DFT results

We ran r2SCAN+rVV10 on BaCd2Pb2 (I4/mmm) and found that its ΔE_f is -0.4 eV per atom. When Hf2InS (P-6m2) is calculated with r²SCAN, the ΔE_f is -0.9 eV per atom. When Li2Au2Sn (R-3m) is calculated with GGA-PBEsol, the ΔE_f is -0.5 eV per atom. We ran rev-vdW-DF2 on PbGeO3 (R-3) and found that its ΔE_f is -1.6 eV per atom. We ran r²SCAN on epsilon-NiIn and found that its ΔE_f is -0.2 eV per atom. In the lab, it shows a formation enthalpy of -0.2454 eV/atom (298.15 K, experimental value quoted from Schmid). When Nb2Be2Ge (P4/mbm) is calculated with r²SCAN, the ΔE_f is -0.3 eV per atom. When Rb3BrF (P3m1) is calculated with optB86b-vdW, the ΔE_f is -1.8 eV per atom. We ran r2SCAN+rVV10 on CoNbTe2 (Cmce) and found that its ΔE_f is -0.4 eV per atom. We ran r²SCAN on NbC (R-3m) and found that its ΔE_f is -0.6 eV per atom. Experiment gives NbC (cubic face-centered, Fm-3m) a formation enthalpy of -33.7 kcal/mol. When MgPdZn (Pnma) is calculated with r²SCAN, the ΔE_f is -0.5 eV per atom. We ran r2SCAN+rVV10 on Sr2ZnAs2 (Ibam) and found that its ΔE_f is -1.2 eV per atom. We ran r2SCAN+rVV10 on Cs4Sn7Sb12 (P-43n) and found that its ΔE_f is -0.2 eV per atom. When Sc2ZrN (P63/mmc) is calculated with r²SCAN, the ΔE_f is -1.0 eV per atom. When CsBeSb (P63/mmc) is calculated with r²SCAN, the ΔE_f is -0.3 eV per atom. We ran HSE on Li2CuBN2 (I4/mmm) and found that its ΔE_f is -0.5 eV per atom. We ran GGA-PBEsol on ZrCuGa2 (P4/mmm) and found that its ΔE_f is -0.5 eV per atom. When Ba2ZrSi2O8 (P4bm) is calculated with r²SCAN, the ΔE_f is -3.3 eV per atom. When Zn2ScSbO6 (R3) is calculated with r²SCAN, the ΔE_f is -2.2 eV per atom. We ran vdW-DF-cx on ordered SiSe0.5S1.5 (P222_1) and found that its ΔE_f is -0.6 eV per atom. We ran r2SCAN+rVV10 on Li2BC (R-3m) and found that its ΔE_f is -0.3 eV per atom. We ran r2SCAN+rVV10 on Na3NbSe4 (I-43m) and found that its ΔE_f is -1.1 eV per atom. We ran GGA-PBEsol on Ni2PdBe3 (P4/mmm) and found that its ΔE_f is -0.5 eV per atom. We ran r²SCAN on NaIn(CO3)2 (P2_1/c) and found that its ΔE_f is -1.7 eV per atom. We ran r²SCAN on RbTlWO4 (C2/c) and found that its ΔE_f is -2.1 eV per atom.